Calculated properties

Calculations on a sheet of ScAsSeTe2 with HSEsol (remark: doubtful) yield an ionization energy of 6.10 eV.
Calculations on a sheet of WMoS2Se2 (space group Pm) (2 layers) with DFT-LDA yield an ionization energy of 5.43 eV.
Calculations on a (11-20)-oriented surface of SnGeSTe (space group R3m) (d_slab = 4.2 Å) with HSE06@PBE yield an ionization energy of 5.17 eV.
With DFT (PBEsol), we obtain for a (11-20)-oriented surface of wurtzite tin carbide (H-capped slab of thickness 3.5 Å) an ionization energy of 5.45 eV.
Calculations on a (0001)-oriented surface of alpha-gallium oxide (d_slab = 9.0 Å) with DFT (PBEsol) yield an ionization energy of 6.94 eV.
With DFT (PBE), we obtain for a (010)-oriented surface of MgLa2TiO6 (space group P21/c) (d_slab = 8.4 Å) an ionization energy of 5.82 eV.
Calculations on the (111) surface of vacancy-ordered double perovskite Rb2TeCl6 (space group Fm-3m) (6.1 Å film) with HSE06@PBE yield an ionization energy of 6.62 eV.
Calculations on a sheet of tungstenite (tungsten disulfide) (space group P63/mmc) (2L) with r2SCAN+D3(BJ) yield an ionization energy of 5.47 eV. Measurements on WS2 (R3m) find an ionisation energy of 5.74 eV (film, 1 layer).
Calculations on a sheet of PtS2 (platinum disulfide) (space group P-3m1) (3L) with HSE03 yield an ionization energy of 5.76 eV.
With PBE+D3, we obtain for a sheet of InGaS2 (space group P-3m1) (1 layer) (remark: doubtful) an ionization energy of 6.64 eV.
Calculations on the (010) surface of Ge2SeTe (space group Cm) (10.1 Å film) with HSE06@PBE yield an ionization energy of 5.13 eV.
Calculations on a sheet of Si2CO2 (space group I-4m2) (3L) with revPBE+D3(BJ) yield an ionization energy of 7.07 eV.
With HSE06 hybrid DFT, we obtain for a sheet of CdCl2 (cadmium chloride) (space group R-3m) (2L) an ionization energy of 8.91 eV.
Calculations on a sheet of Bi2Te3 (space group R-3m) (1 layer) with DFT-LDA yield an ionization energy of 5.59 eV. When Bi2Te3 (R-3m) is measured, the ionisation energy is 5.3 eV (photoemission threshold).
With DFT (PBE), we obtain for a (101)-oriented surface of BaSrCl4 (space group P4/mmm) (d_slab = 16.3 Å) an ionization energy of 7.11 eV.
With DFT (PBEsol), we obtain for a (11-20)-oriented surface of PbSnSeTe (space group R3m) (d_slab = 8.8 Å) an ionization energy of 4.61 eV.
Calculations on a (11-20)-oriented surface of InGaAlAs3 (space group P3m1) (d_slab = 6.2 Å) with HSE06@PBE yield an ionization energy of 5.48 eV.
With HSE06 hybrid DFT, we obtain for a (11-20)-oriented surface of MgCd2O3 (space group P3m1) (d_slab = 3.5 Å) an ionization energy of 6.51 eV.
Calculations on a sheet of rhombohedral Bi2Se3 (space group R-3m) (1 layer) with r2SCAN+rVV10 yield an ionization energy of 6.23 eV.
With r2SCAN+rVV10, we obtain for a sheet of Sn2SSe (space group P21/m) (1L) an ionization energy of 4.55 eV.
With DFT-LDA, we obtain for a sheet of β-gallium selenide (1L) an ionization energy of 5.90 eV. As measured, GaSe (P-6m2) has an ionisation energy of 5.4 eV (ultraviolet photoemission in ultrahigh vacuum).
With DFT (PBE), we obtain for a (100)-oriented surface of Ga2PSb (space group Pmn21) (d_slab = 6.2 Å) an ionization energy of 5.21 eV.
With DFT-LDA, we obtain for a (10-10)-oriented surface of K2ClBr (space group R-3m) (d_slab = 7.6 Å) an ionization energy of 5.20 eV.
Calculations on a (11-20)-oriented surface of InAlO3 (space group R3m) (d_slab = 6.6 Å) with DFT (PBE) yield an ionization energy of 6.47 eV.